Formula	Space group	Case	experimental value	Method	Result
orthorhombic LaScO3	Pnma	-	band gap = 6.0 eV (onset of optical conductivity)	HSE06 hybrid DFT	calculated smallest direct gap 5.847 eV
Cd4Zn3S6Se	#160	at 3 GPa	-	r2SCAN+D3(BJ)	calculated smallest direct gap 1.320 eV
CsH2N	Cm	-1% biaxial strain in the (100) plane	-	r2SCAN meta-GGA	calculated smallest direct gap 2.485 eV
CsMgAgS2	#67	-1.5% biaxial strain in the (010) plane	-	AM05	calculated smallest direct gap 2.396 eV
Hf3PtSe8	#164	-	-	r2SCAN+rVV10	calculated smallest direct gap 1.267 eV
Ga2GeO5	Cmcm	-	-	HSE06 hybrid DFT	calculated smallest direct gap 4.786 eV
Cs2RbTlCl4	I4/mmm	+1% uniaxial strain along [001]	-	HSE06 hybrid DFT	calculated smallest direct gap 4.984 eV; energy relative to the unstrained cell 0.355 meV/atom; uniaxial stress, positive in tension 0.278 GPa
KNaZnS2	#15	-	-	DSH	calculated smallest direct gap 4.560 eV
SrPbF6	#149	-	-	DD-r2SCANH	calculated smallest direct gap 9.354 eV
NaSnBr3	#36	+0.5% biaxial strain in the (010) plane	-	r2SCAN+rVV10	calculated smallest direct gap 2.726 eV
famatinite-type InGa3N4	-	-	In0.25Ga0.75N (alloy, wurtzite, P63mc): band gap = 2.71 eV (film, spectroscopic ellipsometry)	r2SCAN+D3(BJ)	calculated smallest direct gap 1.423 eV
KYS2	R-3m	-	-	DD-r2SCANH	calculated smallest direct gap 4.921 eV
Ga2AlNP2	#119	+1.5% uniaxial strain along [001]	-	MS-PBEl	calculated smallest direct gap 0.828 eV
Sb4S4I3Cl	Cm	on the lattice of Sb4Se4I3Cl	-	HSE06+D3(BJ)	calculated smallest direct gap 1.746 eV
Nb2O5	#43	-	Nb2O5 (orthorhombic T-phase, Pbam): band gap = 3.42 eV (powder, UV-vis spectroscopy)	sX-LDA	calculated smallest direct gap 5.377 eV
Li2ZnIn2Se4S	Cm	-	-	HSE12s+SOC	calculated smallest direct gap 2.408 eV; hole mass (harmonic mean over directions) 0.476 m_e
Ca2AgAlTe4	#121	-	-	r2SCANh	calculated smallest direct gap 2.723 eV
SrSb2SnO6	#146	+1.5% uniaxial strain along [0001]	-	evGW@r2SCAN	calculated smallest direct gap 5.295 eV
LiTiRhPb	F-43m	at 5 GPa	-	DD-r2SCANH	calculated smallest direct gap 1.832 eV
C4N6	#64	at 6 GPa	-	CAM-B3LYP	calculated smallest direct gap 5.982 eV
Ba2STe	#160	-	-	HSE12s	calculated smallest direct gap 2.683 eV
Li5H4F	#166	-	-	HSE06 hybrid DFT	calculated smallest direct gap 4.713 eV
2H-SnS2	#164	+0.75% shear strain between [1-100] and [0001]	unstrained SnS2 (CdI2 type, P-3m1): smallest direct gap = 2.88 eV (single crystal, forbidden direct transitions, optical absorption)	HSE06+D3(BJ)	calculated smallest direct gap 2.862 eV; energy relative to the unstrained cell 0.046 meV/atom; shear stress 0.104 GPa
Sr2GaPO6	#225	-	-	r2SCAN meta-GGA	calculated smallest direct gap 1.790 eV